| crystal | space group | system | method | remark | result | experimental value |
|---|---|---|---|---|---|---|
| KAg2AsO4 | I-42m | - | r2SCAN | - | energy of formation -1.15 eV per atom | - |
| PtPdGeSi | Pmn2_1 | (100) facet, 7.1 Å film | PBEsol | - | surface energy 1.54 J/m² | - |
| Hf4ZrTi3S16 | P-3m1 | - | HSE06 | - | calculated widest gap near the Fermi level 0.936 eV; calculated gap between filled and empty levels 0.936 eV | - |
| brucite-type H2FeO2 | - | - | vdW-DF | - | calculated band gap 0.28 eV | - |
| Sr2GaTaO6 | I4/m | (100) surface, 11.1 Å film | PBEsol | - | ionization potential 5.94 eV | - |
| SnGe2Si3P6 | - | two-dimensional (2D) nanosheet | PBEsol | - | ionization potential 5.64 eV | - |
| Ba10InAl10Bi | Pmm2 | - | MACE-MPA-0 (machine-learned potential) | - | bulk modulus 30 GPa | - |
| monoclinic GeP | - | - | PBE0@PBE | - | calculated band gap 1.57 eV | band gap = 0.9 eV |
| TaZrN | - | (100) film, about 8 Å thick, with Nb for the outermost Zr | PBEsol | - | work function 4.21 eV | - |
| Zr4S4Te3Se | - | sheet | r2SCAN | - | mean distance to the nearest neighbour 2.661 Å; height between the outermost atoms 3.810 Å; lattice constant a 7.597 Å; lattice constant b 13.21 Å; mean distance from Se to its 3 nearest neighbours 2.680 Å; mean distance from Te to its 3 nearest neighbours 2.914 Å | - |
| red ZnP2 | - | (001) facet, 13.8 Å film | PBEsol | - | ionization potential 5.03 eV | - |
| alpha-TiCl3 | - | two-dimensional (2D) nanosheet, 1 layer | PBE+D3(BJ) | - | density of states within about 0.2 eV of the Fermi level 0.687 states/eV per atom; spin polarisation near the Fermi level 99.99 %; largest spin moment on one atom 0.759 μB | - |
| ordered Sn2.5Ge0.5N4 | Pm | - | PBEsol | doubtful | energy of formation 0.19 eV per atom | - |
| Cd2Zn3S5 | Cm | B substituting for Zn (site 2 of 3), 1 in 9 | PBEsol | - | substitution energy 3.20 eV | - |
| ordered Sb2Se0.5Te2.5 | - | two-dimensional (2D) nanosheet | HSE06@PBE | - | ionization potential 5.01 eV | - |
| CdInAlO4 | R3m | neutral V(O) center (site 2 of 4), 28-atom cell | HSE06@PBE | - | calculated widest gap near the Fermi level 1.434 eV; calculated gap between filled and empty levels 0.431 eV | - |
| GaAs | - | neutral V(Ga) center, 32-atom cell | PBEsol | doubtful: the moment doesn't fit the electron count, so bands are partly filled on this k-mesh | net spin moment of the cell 1.567 μB; largest spin moment on one atom 0.097 μB | - |
| cubic CaTiO3 | - | neutral Ti(Ca) center, 40-atom cell | PBEsol | - | largest spin moment on one atom 1.412 μB | - |
| Na2Au2TeSe | P4mm | - | r2SCAN | - | volume 23.3 Å³ per atom | - |
| ordered CoGe0.5Si0.5 | P2_1 | (100) facet, 8.9 Å film | rSCAN | - | calculated band gap 0.00 eV | - |
| A15 Zr3Sn | Pm-3n | - | PBEsol | - | lattice constant a 5.570 Å | a = 5.63 Å (diffraction) |
| WAu3 | Fm-3m | - | r2SCAN | doubtful | density of states within about 0.4 eV of the Fermi level 0.793 states/eV per atom | - |
| Hg4Te3S | P-43m | - | SCAN | doubtful: it includes the strain energy of another functional's geometry | energy of mixing from HgTe and HgS in the F-43m structure 22.64 meV/atom | - |
| KNbCl6 | P2_1 | Hf(Nb) center, 1 in 4 | PBE | doubtful | net spin moment of the cell 0.486 μB; largest spin moment on one atom 0.081 μB | - |
| CuYOS | R3m | (11-20) facet, 5.7 Å film | PBEsol | - | ionization potential 3.89 eV | - |
| Ga2AlAsSb2 | C2 | Te(Sb) center (next to 4 Ga), 1 in 10 | r2SCAN | - | lattice constant a 6.031 Å; lattice constant b 17.91 Å; lattice constant c 4.238 Å; mean distance from the doped site to its 4 nearest neighbours 2.736 Å; change in volume per atom 1.001 % | - |
| Ti2CN | P4/mmm | W(Ti) center (next to 4 C and 2 N), 1 in 16 | PBE | - | substitution energy 2.14 eV | - |
| ZrTa4C5 | Immm | (010) facet, 6.8 Å film | PBE | - | density of states within about 0.2 eV of the Fermi level 0.345 states/eV per atom | - |
| SrPdPt4 | P-6m2 | - | MACE-MPA-0 (machine-learned potential) | - | energy of formation -0.53 eV per atom | - |
| Ni2Cu3Al5 | Cm | (010) facet, 8.0 Å film | PBEsol | - | work function 4.79 eV | - |
| GeBiSbTe4 | - | two-dimensional (2D) nanosheet | SCAN | doubtful: it includes the strain energy of another functional's geometry | energy of formation -0.07 eV per atom | - |
| Al2Au | I4/mcm | neutral Al(Au) center, 24-atom cell, Au-rich | r2SCAN | doubtful: it includes the strain energy of another functional's geometry | defect formation energy 0.74 eV | - |